Calculations on rutile CrO$_{2}$ with CHGNet 0.3.0 (machine-learned potential) yield a volume of 10.1 Å³/atom. In the lab, CrO2 (P42/mnm) shows a volume of 9.50 Å³/atom (diffraction). Calculations on Ge$_{6}$SiC$_{5}$ [Cm, monoclinic] (at 4 GPa) with r2SCAN meta-GGA yield a volume of 13.0 Å³/atom. Calculations on ZnHg$_{2}$Te$_{3}$ [Imm2, orthorhombic] with DFT (PBE) yield a volume of 34.2 Å³/atom. With RPBE, we obtain for TiRuAs [P-62m] (at 2 GPa) a volume of 15.3 Å³/atom. Calculations on tetragonal TiBaO$_{3}$ [P4mm, tetragonal] (+1% uniaxial strain along [100]) with MACE-MPA-0 (machine-learned potential) yield a volume of 13.5 Å³/atom. Experimentally, unstrained TiBaO3 (P4mm) has a volume of 12.86 Å³/atom (diffraction). With r2SCAN meta-GGA, we obtain for GeSiO$_{4}$ [P321, trigonal] (-0.8% biaxial strain in the (0001) plane) a volume of 16.5 Å³/atom. Calculations on NbSi$_{3}$C$_{2}$Ge$_{2}$ [P3m1, trigonal] with vdW-DF-cx yield a volume of 14.7 Å³/atom. With DFT (PBE), we obtain for rock-salt VN [Fm-3m, cubic] a volume of 8.7 Å³/atom. When it is measured, the volume is 8.82 Å³/atom (293 K, diffraction). With PET-OMat-S (machine-learned potential), we obtain for MoW$_{3}$GeSi$_{7}$ [Imm2, orthorhombic] (+1.2% biaxial strain in the (001) plane) a volume of 14.1 Å³/atom. With DFT (PBEsol), we obtain for Hf$_{3}$Al$_{4}$C$_{6}$ [R-3m, rhombohedral] (+0.75% biaxial strain in the (0001) plane) a volume of 11.9 Å³/atom. With DFT (PBEsol), we obtain for α-Ti [P63/mmc] a volume of 16.7 Å³/atom. When it is measured, the volume is 17.64 Å³/atom (diffraction). Calculations on AlIn$_{3}$N$_{2}$P$_{2}$ [P3m1, trigonal] with PET-OMat-S (machine-learned potential) yield a volume of 19.4 Å³/atom.